Simulation summary

| Compound | Space group | experimental value | Theory | Result |
|---|---|---|---|---|
| Ag4CuPd3O8 | C2/m, #12 | - | HSE06 | maximum magnitude of the atomic-sphere moment μ(Cu) 0.47 μB; maximum magnitude of the atomic-sphere moment μ(Pd) 0.23 μB; maximum magnitude of the atomic-sphere moment μ(O) 0.16 μB; maximum magnitude of the atomic-sphere moment μ(Ag) 0.14 μB |
| FePtPaO6 | P-31c, #163 | - | HSE06 | maximum magnitude of the atomic-sphere moment μ(Fe) 4.08 μB |
| Na4GaCr3O8 | R-3m | - | HSE06 | maximum magnitude of the atomic-sphere moment μ(Cr) 2.49 μB |
| Mn3WO6 | R-3 | Mn3WO6 (Ni3TeO6-type, R3): ordered moment = 4.2 μB (for Mn, 5 K, neutron powder diffraction) | HSE06 | maximum magnitude of the atomic-sphere moment μ(Mn) 4.16 μB |
| CsNiRhF6 | P312, #149 | - | HSE06 | maximum magnitude of the atomic-sphere moment μ(Ni) 1.76 μB |
| chromic sulphate | R-3, #148 | - | HSE06 | maximum magnitude of the atomic-sphere moment μ(Cr) 2.45 μB |
| Cs2RbMo3F12 | R-3m | - | HSE06 | maximum magnitude of the atomic-sphere moment μ(Mo) 1.69 μB |
| Ba2MnTeO6 | Fm-3m, #225 | ordered moment = 4.34 μB (for Mn, 2.1 K, neutron powder diffraction) | HSE06 | maximum magnitude of the atomic-sphere moment μ(Mn) 4.24 μB |
| K4CuZn3F12 | Im-3m, #229 | - | HSE06 | maximum magnitude of the atomic-sphere moment μ(Cu) 0.84 μB |
| KFeF4 | Pnma | - | HSE06 | maximum magnitude of the atomic-sphere moment μ(Fe) 4.07 μB; maximum magnitude of the atomic-sphere moment μ(F) 0.11 μB |
| MgMn5O9F | P1, #1 | - | HSE06 | maximum magnitude of the atomic-sphere moment μ(Mn) 3.33 μB |
| cobalt nickel pyrophosphate | C2, #5 | - | HSE06 | maximum magnitude of the atomic-sphere moment μ(Co) 2.65 μB; maximum magnitude of the atomic-sphere moment μ(Ni) 1.75 μB |
| CuCo3(PO4)4 | Pm, #6 | - | HSE06 | maximum magnitude of the atomic-sphere moment μ(Co) 3.10 μB; maximum magnitude of the atomic-sphere moment μ(O) 0.15 μB |
| Sr3Ti2O6 | Immm, #71 | - | HSE06 | maximum magnitude of the atomic-sphere moment μ(Ti) 0.42 μB |
| Tl2AgMnBr6 | R-3, #148 | - | HSE06 | maximum magnitude of the atomic-sphere moment μ(Mn) 4.28 μB; maximum magnitude of the atomic-sphere moment μ(Ag) 0.15 μB |
| MgCo4(P2O7)4 | P1, #1 | - | HSE06 | maximum magnitude of the atomic-sphere moment μ(Co) 3.14 μB; maximum magnitude of the atomic-sphere moment μ(O) 0.39 μB |